| Crystal | Space group | Case | experimental value | Method | Remark | Result |
|---|---|---|---|---|---|---|
| Ni2CoCuIn2 | P3m1 | - | - | DFT-PBEsol | - | magnetic moment 0.12 μB per atom |
| high-pressure clinoenstatite (MgSiO3) | - | +3.6% shear strain between [001] and [010] | unstrained MgSiO3 (enstatite, Pbca): band gap 8.8 eV (300 K, normal-incidence specular reflectance) | SCAN0 | - | computed smallest direct gap 7.955 eV |
| Fe5CoPd2Ni2 | P4/mmm | -2% biaxial strain in the (001) plane | - | HISS | - | computed band gap 0.00 eV |
| Mn3Al3SiGe2 | Amm2 | - | - | DFT (LDA) | doubtful: it includes the strain energy of another functional's geometry | formation energy -0.31 eV per atom |
| Pt2NiCu9 | Cmmm | +4.5% biaxial strain in the (001) plane, other dimensions held | - | EAM (force field) | - | energy relative to the unstrained cell 35.90 meV/atom; mean in-plane stress, positive in tension 8.953 GPa |
| Sr2PbB3P3O15 | C2 | +2% uniaxial strain along [100] | - | DFT (r2SCAN) | - | energy relative to the unstrained cell 1.762 meV/atom; uniaxial stress, positive in tension 2.666 GPa |
| Sc2Fe2Ge3 | Cmcm | - | - | DFT (r2SCAN) | - | volume 16.6 Å³ per atom |
| ScNiCuAl | P-3m1 | - | - | DFT (r2SCAN) | - | computed band gap 0.00 eV |
| Ta7Ni | Im-3m | +2.25% biaxial strain in the (110) plane | - | MACE-MPA-0 (machine-learned potential) | - | volume 17.7 Å³ per atom |
| β-PbO | Pbcm | +0.8% uniaxial strain along [001] | PbO (orthorhombic beta, Pbcm): a = 5.893, b = 5.49, c = 4.753 Å (powder, 295 K, Pbcm setting, neutron diffraction, on the paper's own axes); unstrained PbO (massicot (orthorhombic), Pbcm): density 9.64 g/cm³ | HSE06+D3 | - | lattice constant a 6.039 Å; lattice constant b 5.624 Å; lattice constant c 4.740 Å; density 9.210 g/cm³; mean distance to the nearest neighbour 2.218 Å; shortest distance from Pb to its first shell of neighbours 2.218 Å |
| HfV2C2 | Immm | - | - | DFT-PBEsol | - | bulk modulus 215 GPa |
| Ti2FePdSb2 | I-42d | at 5 GPa | - | DFT-PBEsol | - | volume 17.3 Å³ per atom |
| TaNbV2Se6 | R3 | - | - | DFT (r2SCAN) | doubtful: it includes the strain energy of another functional's geometry | formation energy -0.86 eV per atom |
| BiSbSeTe2 | C2 | at 2 GPa | - | DFT-PBEsol | doubtful: the k-mesh, or the interpolation on it, may be too coarse | lattice constant a 10.17 Å; lattice constant b 7.682 Å; lattice constant c 7.550 Å; density 7.866 g/cm³; mean distance to the nearest neighbour 2.850 Å; shortest distance from Te to its first shell of neighbours 2.920 Å |
| La4AgAuSi4 | Cm | - | - | PET-OMAD-S (machine-learned potential) | - | volume 23.0 Å³ per atom |
| HfTi4C4P | I4/mmm | - | - | SCAN+rVV10 | - | density of states within about 0.2 eV of the Fermi level 0.224 states/eV per atom |
| Y6Cu6InGe2 | C2/m | at 15 GPa | - | DFT-PBEsol | - | density of states within about 0.4 eV of the Fermi level 0.613 states/eV per atom |
| Rb2LiCdF6 | Fm-3m | +0.5% biaxial strain in the (001) plane | - | optB88-vdW | - | volume 15.3 Å³ per atom |
| Ca2PtAu | Amm2 | +2.4% uniaxial strain along [100], other dimensions held | - | DFT-PBEsol | - | lowest optical phonon at the zone centre (negative if imaginary) 66.78 cm⁻¹ |
| Rb2AgAuH6 | I4/mmm | - | - | WC | - | elastic constant C13 10.44 GPa; elastic constant C33 31.88 GPa; elastic constant C44 13.20 GPa; Poisson's ratio (Hill average) 0.205; longitudinal speed of sound in a polycrystal 2.454 km/s; transverse speed of sound in a polycrystal 1.495 km/s |
| CrCoCuCd | P4/nmm | on the lattice of CrCoCuIn | - | DFT (r2SCAN) | - | density of states within about 0.2 eV of the Fermi level 0.668 states/eV per atom; spin polarisation near the Fermi level 39.21 %; largest spin moment on one atom 2.939 μB |
| Ba4SiGe3 | Cm | - | - | DFT-PBEsol | - | formation energy -0.62 eV per atom |
| HfMo2S8 | C2/m | - | - | r²SCAN+rVV10 | - | density 4.218 g/cm³; mean distance to the nearest neighbour 2.238 Å; lattice constant a 10.84 Å; lattice constant b 7.406 Å; lattice constant c 6.167 Å; β of the conventional cell 94.60 ° |
| Cd8S6TeSe | Pm | - | - | DFT-PBEsol | - | volume 26.3 Å³ per atom |
| K2AgAuO2 | C2/m | - | - | r²SCAN+D3(BJ) | - | volume 24.5 Å³ per atom |
| Ba2RuPbS6 | P4/mmm | at 4 GPa | - | MACE-MPA-0 (machine-learned potential) | - | volume 24.2 Å³ per atom |
| BaCa2CdSi2O8 | P-3m1 | - | - | DFT (r2SCAN) | - | volume 13.6 Å³ per atom |
| La2SeO5 | Aem2 | - | - | r²SCAN+D3(BJ) | - | density 5.490 g/cm³; mean distance to the nearest neighbour 1.981 Å; lattice constant a 11.17 Å; lattice constant b 16.60 Å; lattice constant c 5.700 Å; mean distance from the La site to its first shell of neighbours 2.322 Å |
| AlB2-type MnB2 | P6/mmm | - | volume 7.93 Å³/atom (diffraction) | DFT-PBEsol | - | volume 7.4 Å³ per atom |
| TiCuGa2 | Cmcm | - | - | r²SCAN+SOC | - | density of states within about 0.2 eV of the Fermi level 0.591 states/eV per atom |
| ScTiCu2Si2 | P21/m | - | - | DFT (r2SCAN) | - | mean distance from the Ti site to its 16 nearest neighbours 2.949 Å |
| W3Pt | Pm-3n | - | - | hybrid DFT (HSE06) | - | density of states within about 0.2 eV of the Fermi level 0.667 states/eV per atom |